Computed values

We ran HSE06 (with r2SCAN's spin-orbit coupling added) on InTe in P6_3/mmc (gap: HSE06, wavelength: 589, thickness: 500) and found that its calculated SOC-corrected band gap is 0.83 eV and its calculated E_g^dir − E_g (with SOC) is 0.00 eV. Experimentally, InTe (P63/mmc) has a band gap of 1.8 eV (film, 2 layers, scanning tunnelling spectroscopy).
We ran r2SCAN's bands with HSE06's correction to the gap (with spin-orbit coupling) on MgSe in P63/mmc (temperature: 300, carriers: holes, doping: 19) and found that its calculated SOC-corrected band gap is 2.89 eV. When MgSe (zincblende, F-43m) is measured, the band gap is 4.0 eV.
When LaCuOS in P4/nmm (temperature: 300, bands: hse06, carriers: holes, doping: 19) is calculated with derived from HSE06 and from r2SCAN's bands fitted to HSE06's (with spin-orbit coupling), the calculated SOC-corrected band gap is 2.89 eV. When it is measured, the optical gap is 3.1 eV (reflectivity).
When chlorargyrite (AgCl) (temperature: 300, carriers: holes, doping: 19) is calculated with derived from HSE06 and from r2SCAN's bands with HSE06's correction to the gap (with spin-orbit coupling), the calculated SOC-corrected band gap is 2.36 eV. Measurements on it find a band gap of 3.3 eV (face-centred cubic).
When YAgTe2 in P-3m1 (temperature: 300, carriers: holes, doping: 19) is calculated with r2SCAN's bands with HSE06's correction to the gap (with spin-orbit coupling), the calculated SOC-corrected band gap is 0.93 eV.
We ran r2SCAN's bands with HSE06's correction to the gap (with spin-orbit coupling) on Ga2Al4O9 in C2/c (temperature: 300, carriers: holes, doping: 19) and found that its calculated SOC-corrected band gap is 6.41 eV.
We ran derived from HSE06 and from r2SCAN's bands with HSE06's correction to the gap (with spin-orbit coupling) on CaSiAsBr3 in P3m1 (temperature: 300, carriers: holes, doping: 19) and found that its calculated SOC-corrected band gap is 2.36 eV.